Simulation summary

Task: estimate the optPBE-vdW result for Y$_2$PtAg (space group Fm$\bar{3}$m).
Answer: volume per atom 22.6 Å³/atom

Q: What does HSE06 hybrid DFT give for Sr$_2$CrNbO$_6$ (space group C2/m) (+3% strain applied along the [010] axis) (remark: not the ground state)?
A: The volume per atom is 12.4 Å³/atom.

Q: What does r2SCAN+D3(BJ) give for In$_2$Ga$_2$S$_3$Se (space group P3m1) (at 4.5 GPa)?
A: The volume per atom is 22.3 Å³/atom.

Task: estimate the vdW-DF result for Ir$_5$Ni (space group P4/mmm) ((110) in-plane biaxial strain of +1%).
Answer: volume per atom 14.6 Å³/atom

Task: estimate the PET-OMAD-S (machine-learned potential) result for PtAlSn (space group F$\bar{4}$3m).
Answer: volume per atom 19.4 Å³/atom

Task: estimate the PET-OMat-S (machine-learned potential) result for BaTa2O6 (space group P-31m) (-0.8% biaxial strain in the (0001) plane).
Answer: volume per atom 16.0 Å³/atom

Q: What does r2SCAN meta-GGA give for Rb$_4$AlGa$_3$Si$_2$Ge$_2$ (space group Imm2)?
A: The volume per atom is 29.9 Å³/atom.

Task: estimate the BLYP result for LiScNiSi (space group F$\bar{4}$3m) ((001) in-plane biaxial strain of +1.2%).
Answer: volume per atom 13.9 Å³/atom

Task: estimate the r2SCAN meta-GGA result for Rb$_2$WOCl$_5$ (space group I4mm).
Answer: volume per atom 27.1 Å³/atom

Task: estimate the HSE06 hybrid DFT result for Au (space group Fm$\bar{3}$m) ((111) in-plane biaxial strain of +3%).
Answer: volume per atom 17.9 Å³/atom
Measurements on unstrained Au (Fm-3m) find a volume of 16.88 Å³/atom (293 K, diffraction).

Task: estimate the SevenNet-l3i5 (machine-learned potential) result for Sn5SSe4 (space group I4/mmm).
Answer: volume per atom 27.2 Å³/atom

Task: estimate the r2SCAN meta-GGA result for In$_2$AlAs$_2$Sb (space group Cm).
Answer: volume per atom 28.5 Å³/atom

Task: estimate the optB88-vdW result for PtAl$_4$Ga (space group P4/mmm).
Answer: volume per atom 18.2 Å³/atom

Task: estimate the GGA-PBEsol result for Sc$_2$TiGeN (space group P4/mmm).
Answer: volume per atom 15.2 Å³/atom

Q: What does HSE06 hybrid DFT give for Ag$_8$CuNi (space group Cmmm)?
A: The volume per atom is 16.4 Å³/atom.

Task: estimate the r2SCAN+SOC result for Na3Sc2AlSb3H3 (space group R3).
Answer: volume per atom 22.4 Å³/atom

Task: estimate the HSE06 hybrid DFT result for HfP$_2$ (space group P4/nmm).
Answer: volume per atom 16.3 Å³/atom

Task: estimate the SevenNet-l3i5 (machine-learned potential) result for PbSiGe6 (space group I-4).
Answer: volume per atom 25.2 Å³/atom

Task: estimate the OFR2 result for RhPt2Zn (space group Cmmm) (-1.5% biaxial strain in the (001) plane).
Answer: volume per atom 14.0 Å³/atom

Q: What does TM give for NbVCo$_2$Sb$_2$ (space group P$\bar{4}$m2)?
A: The volume per atom is 16.7 Å³/atom.

Task: estimate the GGA-PBEsol result for CsK$_2$InCl$_6$ (space group R3) ((0001) in-plane biaxial strain of +2%).
Answer: volume per atom 34.3 Å³/atom

Task: estimate the HISS+SOC result for BaCa$_2$Zn (space group P4/mmm).
Answer: volume per atom 39.4 Å³/atom

Q: What does rMS-RPBEl give for Ba$_2$Pt$_3$ (space group P$\bar{3}$m1)?
A: The volume per atom is 34.7 Å³/atom.

Q: What does GGA-PBEsol give for Ge3Sn6C (space group R3m)?
A: The volume per atom is 27.2 Å³/atom.